Computed values

Within PBE+D3(BJ), MgO (Fm-3m) is found to have an average volume per atom of 9.3 Å³ per atom. When MgO (Fm-3m) is measured, the volume is 9.35 Å³/atom (300 K, diffraction). Sn2CdTlBa4 (R-3m) was studied in SevenNet-0 (machine-learned potential), where its average volume per atom equals 39.0 Å³ per atom. ordered In0.5Ga0.5O (R3m) was studied in SevenNet-0+D3(BJ) (machine-learned potential), where its average volume per atom equals 14.2 Å³ per atom. Zn2CdHgSe4 (P-42m) was studied in PET-OMat-S (machine-learned potential), where its average volume per atom equals 26.8 Å³ per atom. Within DFT-LDA, rocksalt KBr is found to have an average volume per atom of 32.0 Å³ per atom. In experiments on it, the volume is 35.94 Å³/atom (diffraction). Within DFT (PBE), VNiF (R3m) (-1.5% biaxial strain in the (0001) plane) is found to have an average volume per atom of 11.3 Å³ per atom. Within rSCAN, YbH2 (Pnma) is found to have an average volume per atom of 10.9 Å³ per atom. Experiment gives it a volume of 11.84 Å³/atom (diffraction). Zr2SrBaO6 (Pmm2) (under biaxial strain of +1.5% in the (001) plane) was studied in DFT (PBE), where its average volume per atom equals 15.2 Å³ per atom. Within PET-OMat-S (machine-learned potential), TaAlSr2O6 (C2/m) (ε_[010] = -1.5%, uniaxial) (remark: doubtful) is found to have an average volume per atom of 12.1 Å³ per atom. Within DFT (PBEsol), Ga2Pt3La (P6/mmm) is found to have an average volume per atom of 18.0 Å³ per atom. Within RPBE, B2 RuTa is found to have an average volume per atom of 16.2 Å³ per atom. In experiments on it, the volume is 16.19 Å³/atom (diffraction). CuAuZr2Hf2 (C2/m) was studied in PET-OMat-S (machine-learned potential), where its average volume per atom equals 20.1 Å³ per atom. NiPtHf2Ge2 (P-4m2) (under biaxial strain of +2% in the (001) plane) was studied in PET-MAD-S 1.6 (machine-learned potential), where its average volume per atom equals 18.2 Å³ per atom. Within SevenNet-0 (machine-learned potential), AlGa2InSb4 (R3m) (ε_[0001] = +3%, uniaxial) is found to have an average volume per atom of 32.0 Å³ per atom. BiTe (Fm-3m) was studied in DFT (PBEsol), where its average volume per atom equals 32.6 Å³ per atom. Experiment gives BiTe (Fm-3m) a volume of 33.85 Å³/atom (diffraction). PbCsBr3 (I4/mcm) was studied in DFT-LDA, where its average volume per atom equals 36.9 Å³ per atom. In the lab, PbCsBr3 (Pnma) shows a volume of 39.83 Å³/atom (diffraction).